With r2SCAN meta-GGA, we obtain for NiGaF6 (R-3) a volume of 11.4 Å^3/atom.
With r2SCAN+U, we obtain for Sr4Fe3O10 (I4/mmm) a volume of 12.1 Å^3/atom.
With r2SCAN meta-GGA, we obtain for bcc elemental chromium a volume of 13.0 Å^3/atom. In experiments on it, the volume is 11.99 Å³/atom (diffraction).
Calculations on MgZr2N3 (Pnma) with r2SCAN meta-GGA yield a volume of 11.6 Å^3/atom.
With r2SCAN meta-GGA, we obtain for Pt3Ge (C2/m) a volume of 15.4 Å^3/atom.
With r2SCAN+rVV10, we obtain for Cs2TeOF4 (Cmcm) a volume of 20.9 Å^3/atom. In the lab, it shows a volume of 21.96 Å³/atom (diffraction).
Calculations on Fe8N (Fm-3m) with r2SCAN meta-GGA yield a volume of 11.4 Å^3/atom.
With HSE06 hybrid DFT, we obtain for wolframite-type nickel(II) molybdate a volume of 10.6 Å^3/atom.
With r2SCAN+rVV10, we obtain for RbCuZrTe3 (Cmcm) a volume of 30.4 Å^3/atom.
With r2SCAN+rVV10, we obtain for AgIn36Te17Se18 (Cm) a volume of 31.9 Å^3/atom.
With r2SCAN meta-GGA, we obtain for Zr16H (P3m1) (treated as non-magnetic) a volume of 22.3 Å^3/atom.
Calculations on double perovskite lanthanum magnesium titanate with r2SCAN meta-GGA yield a volume of 12.2 Å^3/atom. In experiments on it, the volume is 12.10 Å³/atom (diffraction).
With r2SCAN meta-GGA, we obtain for ε-FeSi (P213) (no spin) a volume of 10.7 Å^3/atom.
Calculations on B2 YZn (Pm-3m) with r2SCAN meta-GGA yield a volume of 22.7 Å^3/atom. In experiments on it, the volume is 22.90 Å³/atom (diffraction).
Calculations on Gd15Bi16InO48 (R3) with r2SCAN meta-GGA yield a volume of 15.8 Å^3/atom.
Calculations on Ba2HoCl7 (P2_1/c) with r2SCAN meta-GGA yield a volume of 28.1 Å^3/atom.
Calculations on Ir7Zn (Fm-3m) with r2SCAN meta-GGA yield a volume of 14.1 Å^3/atom.
With HSE06 hybrid DFT, we obtain for aluminium hydride (AlH3) (Pnnm) a volume of 9.5 Å^3/atom. In the lab, it shows a volume of 9.52 Å³/atom (293 K, diffraction).
With r2SCAN meta-GGA, we obtain for Cu6Zn3Sn3Se4S8 (Cm) a volume of 20.8 Å^3/atom.
With r2SCAN+rVV10, we obtain for La3SbTe2 (Immm) a volume of 34.2 Å^3/atom.
With r2SCAN meta-GGA, we obtain for Hg3BeS4 (I-42m) a volume of 22.4 Å^3/atom.
With r2SCAN meta-GGA, we obtain for Rb3Sn4 (I-43m) a volume of 50.6 Å^3/atom.
Calculations on NaCl-type thorium monoselenide with r2SCAN meta-GGA yield a volume of 26.2 Å^3/atom. As measured, ThSe (Fm-3m) has a volume of 25.35 Å³/atom (diffraction).
Calculations on Ba24Hf5WO36 (P-3) with r2SCAN meta-GGA yield a volume of 18.2 Å^3/atom.